Simulation summary

* zinc-blende BeSe [F-43m]: DFT-PBEsol lattice constant a 5.142 Å, density 4.299 g/cm³, mean distance to the nearest neighbour 2.226 Å, mean distance from Be to its 4 nearest neighbours 2.226 Å; vs lab value: a = 5.139 Å (sphalerite, 298 K), density = 4.315 g/cm³ (sphalerite)
* BaSrPdAg [F$\bar{4}$3m]: DFT (r2SCAN) lattice constant a 7.783 Å, density 6.188 g/cm³, mean distance to the nearest neighbour 3.370 Å
* Mn$_{2}$FeAl$_{3}$ [P4/mmm]: DFT-PBEsol lattice constant a 2.833 Å, lattice constant c 9.086 Å, density 5.618 g/cm³, mean distance to the nearest neighbour 2.486 Å, shortest distance from Al to its first shell of neighbours 2.430 Å, longest distance from Al to its first shell of neighbours 3.168 Å
* ZnSnAsSb [R3m]: DFT (r2SCAN) lattice constant a 4.283 Å, lattice constant c 21.38 Å, density 5.584 g/cm³, mean distance to the nearest neighbour 2.601 Å
* LiNbIrIn [F$\bar{4}$3m]: DFT (r2SCAN) lattice constant a 6.332 Å, density 10.64 g/cm³, mean distance to the nearest neighbour 2.742 Å
* Na2BrI [R-3m]: hybrid DFT (HSE06) lattice constant a 4.411 Å, lattice constant c 21.62 Å, density 3.457 g/cm³, mean distance to the nearest neighbour 3.084 Å
* Cs$_{2}$MoF$_{5}$ [P4/mmm]: hybrid DFT (HSE06) (remark: not the ground state) lattice constant a 6.755 Å, lattice constant c 4.167 Å, density 3.989 g/cm³, mean distance to the nearest neighbour 2.329 Å, shortest distance from F to its first shell of neighbours 2.034 Å, longest distance from F to its first shell of neighbours 2.083 Å
* CdGeTeO6 [P312]: hybrid DFT (HSE06) lattice constant a 5.038 Å, lattice constant c 4.910 Å, density 6.286 g/cm³, mean distance to the nearest neighbour 1.947 Å
* LuAl [Pm$\bar{3}$m]: DFT (r2SCAN) lattice constant a 3.493 Å, density 7.872 g/cm³, mean distance to the nearest neighbour 3.025 Å, shortest distance from Al to its first shell of neighbours 3.025 Å, longest distance from Al to its first shell of neighbours 3.025 Å
* CuF3 [C2/m], -0.8% biaxial strain in the (001) plane: r²SCAN+D3(BJ) lattice constant a 4.957 Å, lattice constant b 8.574 Å, lattice constant c 4.759 Å, density 4.212 g/cm³, mean distance to the nearest neighbour 1.892 Å, shortest distance from Cu to its first shell of neighbours 1.891 Å
* BaAg$_{2}$VS$_{4}$ [I222]: DFT (r2SCAN) lattice constant a 6.602 Å, lattice constant b 7.078 Å, lattice constant c 8.085 Å, density 4.679 g/cm³, mean distance to the nearest neighbour 2.420 Å, mean distance from Ag to its 5 nearest neighbours 2.714 Å
* CrB-type molybdenum monoboride, +0.8% biaxial strain in the (001) plane: DFT (r2SCAN) lattice constant a 3.171 Å, lattice constant b 8.565 Å, lattice constant c 3.066 Å, density 8.517 g/cm³, mean distance to the nearest neighbour 2.081 Å, shortest distance from B to its first shell of neighbours 1.841 Å; vs lab value: MoB (Cmcm): a = 3.142, b = 8.496, c = 3.072 Å (on the paper's own axes); unstrained MoB (β, Cmcm): density = 8.4 g/cm³
* platinum pernitride (PtN$_{2}$) [Pa$\bar{3}$]: DFT (r2SCAN) lattice constant a 4.821 Å, density 13.23 g/cm³, mean distance to the nearest neighbour 1.639 Å, shortest distance from N to its first shell of neighbours 1.417 Å, longest distance from N to its first shell of neighbours 1.417 Å; vs lab value: a = 4.804 Å (synchrotron X-ray diffraction)
* TiMoSi3C5 [P3m1], +2% biaxial strain in the (0001) plane: DFT (r2SCAN) lattice constant a 3.197 Å, lattice constant c 13.28 Å, density 4.072 g/cm³, mean distance to the nearest neighbour 1.932 Å, shortest distance from C to its first shell of neighbours 1.888 Å, longest distance from C to its first shell of neighbours 2.112 Å
* α-silver gallium oxide [R$\bar{3}$m], at 2.5 GPa: DFT (r2SCAN) lattice constant a 2.973 Å, lattice constant c 18.57 Å, density 7.343 g/cm³, mean distance to the nearest neighbour 2.015 Å, shortest distance from Ga to its first shell of neighbours 1.990 Å, longest distance from Ga to its first shell of neighbours 1.990 Å; vs lab value: AgGaO2 (3-layer polytype, R-3m) at ambient pressure: a = 2.991, c = 18.555 Å (powder XRD)
* ilmenite-type zinc metatitanate [R$\bar{3}$], +2.25% uniaxial strain along [0001]: DFT (r2SCAN) lattice constant a 5.047 Å, lattice constant c 14.19 Å, density 5.134 g/cm³, mean distance to the nearest neighbour 1.901 Å, shortest distance from Ti to its first shell of neighbours 1.869 Å, longest distance from Ti to its first shell of neighbours 2.097 Å; vs lab value: unstrained ZnTiO3 (R-3): density = 5.12 g/cm³ (298 K); unstrained ZnTiO3 (ilmenite, R-3): a = 5.08, c = 13.933 Å
* rhombohedral lanthanum gallate [R$\bar{3}$c], -2% uniaxial strain along [0001]: DFT (r2SCAN) lattice constant a 5.566 Å, lattice constant c 13.09 Å, density 7.281 g/cm³, mean distance to the nearest neighbour 2.065 Å, shortest distance from Ga to its first shell of neighbours 1.975 Å, longest distance from Ga to its first shell of neighbours 1.975 Å; vs lab value: unstrained LaGaO3 (high-temperature, LaAlO3 type, R-3c): a = 5.579, c = 13.54 Å (high-temperature phase, hexagonal axes); unstrained LaGaO3 (perovskite, Pnma): density = 7.208 g/cm³ (from unit-cell volume)
* NaCrTiS$_{4}$ [Cm]: hybrid DFT (HSE06) lattice constant a 13.91 Å, lattice constant b 3.492 Å, lattice constant c 5.934 Å, density 2.912 g/cm³, mean distance to the nearest neighbour 2.451 Å, β of the conventional cell 96.44 °
* ScSnSbTe$_{4}$ [R3m], +2% uniaxial strain along [0001]: r²SCAN+rVV10 lattice constant a 4.254 Å, lattice constant c 42.56 Å, density 5.944 g/cm³, mean distance to the nearest neighbour 2.981 Å, shortest distance from Sc to its first shell of neighbours 2.881 Å, longest distance from Sc to its first shell of neighbours 3.047 Å
* LaZrGe [Fmmm]: DFT (r2SCAN) lattice constant a 6.064 Å, lattice constant b 6.065 Å, lattice constant c 16.65 Å, density 6.569 g/cm³, mean distance to the nearest neighbour 3.007 Å, mean distance from Zr to its 8 nearest neighbours 2.973 Å
* IrPt$_{5}$ [C2/m]: DFT (r2SCAN) lattice constant a 9.176 Å, lattice constant b 2.777 Å, lattice constant c 7.859 Å, density 21.39 g/cm³, mean distance to the nearest neighbour 2.739 Å, β of the conventional cell 115.1 °
* In$_{4}$As$_{3}$Sb [R3m], -1% biaxial strain in the (0001) plane: DFT (r2SCAN) lattice constant a 4.355 Å, lattice constant c 43.42 Å, density 5.628 g/cm³, mean distance to the nearest neighbour 2.660 Å, shortest distance from As to its first shell of neighbours 2.634 Å, longest distance from As to its first shell of neighbours 2.660 Å
* CdGaSbTe [R3m]: DFT (r2SCAN) lattice constant a 4.445 Å, lattice constant c 22.34 Å, density 5.624 g/cm³, mean distance to the nearest neighbour 2.708 Å, shortest distance from Te to its first shell of neighbours 2.675 Å, longest distance from Te to its first shell of neighbours 2.819 Å
* Al$_{6}$P$_{5}$As [P$\bar{4}$m2], -0.8% uniaxial strain along [001]: DFT (r2SCAN) lattice constant a 3.905 Å, lattice constant c 16.37 Å, density 2.605 g/cm³, mean distance to the nearest neighbour 2.377 Å, shortest distance from As to its first shell of neighbours 2.429 Å, longest distance from As to its first shell of neighbours 2.429 Å
* CuAu-ordered copper indium sulfide, -1.5% biaxial strain in the (110) plane: hybrid DFT (HSE06) lattice constant a 3.957 Å, lattice constant c 5.440 Å, density 4.729 g/cm³, mean distance to the nearest neighbour 2.368 Å, shortest distance from In to its first shell of neighbours 2.473 Å, longest distance from In to its first shell of neighbours 2.473 Å; vs lab value: unstrained CuInS2 (chalcopyrite, I-42d): density = 4.75 g/cm³; unstrained CuInS2 (P-4m2): a = 3.932, c = 5.498 Å (single crystal, single-crystal X-ray diffraction)
* ZrSnPtSe$_{6}$ [Cm]: r²SCAN+D3(BJ) lattice constant a 18.94 Å, lattice constant b 3.776 Å, lattice constant c 6.101 Å, density 6.689 g/cm³, mean distance to the nearest neighbour 2.587 Å, β of the conventional cell 90.57 °
* TeO2 [C2], -3% biaxial strain in the (100) plane: DFT (r2SCAN) lattice constant a 7.997 Å, lattice constant b 4.519 Å, lattice constant c 5.201 Å, density 5.662 g/cm³, mean distance to the nearest neighbour 1.882 Å, shortest distance from Te to its first shell of neighbours 1.851 Å; vs lab value: unstrained TeO2 (paratellurite, P41212): density = 6.019 g/cm³ (single crystal)
* HfCoNiSi$_{3}$ [R3m], +0.5% biaxial strain in the (0001) plane: DFT (r2SCAN) lattice constant a 3.883 Å, lattice constant c 20.00 Å, density 7.255 g/cm³, mean distance to the nearest neighbour 2.348 Å, shortest distance from Co to its first shell of neighbours 2.333 Å, longest distance from Co to its first shell of neighbours 2.546 Å
* LaSc$_{4}$ [I4/mmm], -1.2% uniaxial strain along [001]: DFT-PBEsol lattice constant a 3.323 Å, lattice constant c 23.20 Å, density 4.133 g/cm³, mean distance to the nearest neighbour 3.230 Å, shortest distance from Sc to its first shell of neighbours 3.203 Å, longest distance from Sc to its first shell of neighbours 3.448 Å
* TiAuZnAl [Pmmm]: DFT (r2SCAN) lattice constant a 3.878 Å, lattice constant b 4.006 Å, lattice constant c 4.012 Å, density 8.983 g/cm³, mean distance to the nearest neighbour 2.788 Å
* silicon diselenide (SiSe$_{2}$) [I$\bar{4}$2d], at 1.5 GPa: DFT (r2SCAN) lattice constant a 5.714 Å, lattice constant c 9.185 Å, density 4.121 g/cm³, mean distance to the nearest neighbour 2.280 Å, shortest distance from Se to its first shell of neighbours 2.280 Å, longest distance from Se to its first shell of neighbours 2.280 Å; vs lab value: SiSe2 (phase not stated) at ambient pressure: density = 3.665 g/cm³
* molybdenum monoarsenide (MoAs) [P$\bar{6}$m2], -2% uniaxial strain along [0001]: DFT (r2SCAN) lattice constant a 3.374 Å, lattice constant c 3.257 Å, density 8.836 g/cm³, mean distance to the nearest neighbour 2.539 Å, shortest distance from As to its first shell of neighbours 2.539 Å, longest distance from As to its first shell of neighbours 2.539 Å